Calculated properties

We ran PBE on Zn2TeSe (P-4m2) and found that its volume per atom is 26.5 Å³/atom.

In the lab, unstrained InP (F-43m) shows a volume of 25.27 Å³/atom (diffraction). We ran PBEsol on zinc blende indium monophosphide ((111) biaxial strain, ε = -1%) and found that its volume per atom is 25.0 Å³/atom.

When ordered Ga0.25Al0.75N (I-42m, no. 121) is calculated with SevenNet-0+D3(BJ) (machine-learned potential), the volume per atom is 10.7 Å³/atom.

We ran PET-OMAD-S (machine-learned potential) on HfZrC (R3m) and found that its volume per atom is 16.5 Å³/atom.

Experimentally, SrGaSnH (P3m1) has a volume of 22.59 Å³/atom (diffraction). We ran r2SCAN on SrGaSnH (P3m1, no. 156) and found that its volume per atom is 22.1 Å³/atom.

As measured, Os (P63/mmc) has a volume of 13.99 Å³/atom (diffraction). We ran optB86b-vdW on hexagonal close-packed osmium and found that its volume per atom is 14.2 Å³/atom.

We ran r2SCAN on Ru3Ag (P4/mmm, no. 123) and found that its volume per atom is 14.5 Å³/atom.

Experiment gives unstrained SnO2 (P42/mnm) a volume of 11.92 Å³/atom (diffraction). When cassiterite (tin(IV) oxide) ((001) biaxial strain, ε = -1.5%) is calculated with PET-MAD-S 1.6 (machine-learned potential), the volume per atom is 11.9 Å³/atom.